Simulation summary

Measurements on CsMn2P2 (I4/mmm) find a = 4.095, c = 14.204 Å (298 K, X-ray powder diffraction). PBEsol gives CsMn2P2 in I4/mmm (remark: doubtful: the run may have ended in a false, metastable or unconverged electronic or spin state) an a of 3.749 angstrom, a c-axis lattice parameter of 14.48 angstrom, a ρ of 4.972 g cm⁻³ and a mean NN distance of 2.510 angstrom.
PBEsol gives Ge₂ZrSnO₆ in R3m (under an applied pressure of 9 GPa) an a of 5.696 angstrom, a c-axis lattice parameter of 13.84 angstrom, a ρ of 5.778 g cm⁻³, a mean NN distance of 1.982 angstrom, a shortest Sn–neighbor distance in the first coordination shell of 1.982 angstrom and a maximum distance from Sn to its first-shell neighbors of 2.102 angstrom.
Experiment gives ZrV2 (Fd-3m) a = 7.439 Å (C15) and a density of 6.4 g/cm³. PBEsol predicts that C15 ZrV2 in Fd-3m has an a of 7.257 angstrom, a ρ of 6.713 g cm⁻³ and a mean NN distance of 2.713 angstrom.
PBE+D3(BJ) predicts that WMoS4 in P-6m2 (+2% uniaxial strain along [11-20]) has an a of 3.156 angstrom, a c-axis lattice parameter of 12.07 angstrom, a ρ of 6.431 g cm⁻³, a mean NN distance of 2.397 angstrom, a shortest W–neighbor distance in the first coordination shell of 2.401 angstrom and a maximum distance from W to its first-shell neighbors of 2.417 angstrom.
As measured, CrSBr (FeOCl-type layered, Pmmn) has a = 3.5, b = 4.78 Å (powder, X-ray pair distribution function refinement, on the paper's own axes). As measured, CrSBr (Pmmn) has a density of 4.099 g/cm³ (single crystal, 294 K, X-ray density, single-crystal X-ray diffraction). rev-vdW-DF2 gives chromium sulfur bromide (CrSBr) in Pmmn (FM ordering) an a of 3.522 angstrom, a lattice parameter b of 4.708 angstrom, a c-axis lattice parameter of 7.978 angstrom, a ρ of 4.116 g cm⁻³ and a mean NN distance of 2.422 angstrom.
PBEsol gives LiHfAu₂ in Fm-3m (under an applied pressure of 2 GPa) (remark: doubtful) an a of 6.441 angstrom.
PBE+D3(BJ) gives SnMoTe4 in P21/m an a of 6.711 angstrom, a lattice parameter b of 3.724 angstrom, a c-axis lattice parameter of 13.11 angstrom, a ρ of 7.481 g cm⁻³, a mean NN distance of 2.824 angstrom and a lattice parameter β (conventional cell) of 100.8 degrees.
PBEsol predicts that SrCdAsBr in Pmm2 has an a of 4.519 angstrom, a lattice parameter b of 6.048 angstrom, a c-axis lattice parameter of 4.347 angstrom, a ρ of 4.960 g cm⁻³ and a mean NN distance of 2.830 angstrom.
r2SCAN+D3(BJ) gives Sn₂SSe₃ in P-3m1 (under an applied pressure of 0.5 GPa) an a of 3.777 angstrom, a c-axis lattice parameter of 24.26 angstrom, a ρ of 5.612 g cm⁻³, a mean NN distance of 2.666 angstrom, a shortest S–neighbor distance in the first coordination shell of 2.605 angstrom and a maximum distance from S to its first-shell neighbors of 2.605 angstrom.
Measurements on GaAs (P63mc) find a = 3.989, c = 6.564 Å (powder). Measurements on GaAs (zincblende, F-43m) find a density of 5.316 g/cm³ (300 K). PBEsol predicts that 2H-gallium(III) arsenide has an a of 3.992 angstrom, a c-axis lattice parameter of 6.578 angstrom, a ρ of 5.293 g cm⁻³ and a mean NN distance of 2.449 angstrom.
r2SCAN predicts that TiMoCN in R3m has an a of 3.036 angstrom, a c-axis lattice parameter of 15.09 angstrom, a ρ of 7.025 g cm⁻³ and a mean NN distance of 2.124 angstrom.
PBEsol predicts that CdMnTe₂ in Cm ((001)-plane biaxial strain: -1.5%) has an a of 7.584 angstrom, a lattice parameter b of 4.446 angstrom, a c-axis lattice parameter of 7.828 angstrom, a ρ of 5.619 g cm⁻³, a mean NN distance of 2.690 angstrom and a shortest Cd–neighbor distance in the first coordination shell of 2.778 angstrom.
PBEsol gives Ti₂SiGe in P2₁/m ((001)-plane biaxial strain: +0.5%) an a of 5.047 angstrom, a lattice parameter b of 3.651 angstrom, a c-axis lattice parameter of 13.36 angstrom, a ρ of 5.391 g cm⁻³, a mean NN distance of 2.508 angstrom and a shortest Si–neighbor distance in the first coordination shell of 2.400 angstrom.
PBE predicts that CuCo₂Ge₂ in Pmma ((100)-plane biaxial strain: -0.8%) has an a of 5.041 angstrom, a lattice parameter b of 3.844 angstrom, a c-axis lattice parameter of 6.624 angstrom, a ρ of 8.452 g cm⁻³, a mean NN distance of 2.405 angstrom and a shortest Ge–neighbor distance in the first coordination shell of 2.360 angstrom.
PBEsol gives Ni₃Au₃Sn₂ in Pm an a of 5.492 angstrom, a lattice parameter b of 4.228 angstrom, a c-axis lattice parameter of 5.526 angstrom, a ρ of 13.53 g cm⁻³, a mean NN distance of 2.607 angstrom and a lattice parameter β (conventional cell) of 106.2 degrees.
PBEsol gives Sr₂CeSnO₆ in P4/mmm (under an applied pressure of 6 GPa) an a of 5.884 angstrom, a c-axis lattice parameter of 4.188 angstrom, a ρ of 6.071 g cm⁻³, a mean NN distance of 2.217 angstrom, a shortest Sn–neighbor distance in the first coordination shell of 2.000 angstrom and a maximum distance from Sn to its first-shell neighbors of 2.094 angstrom.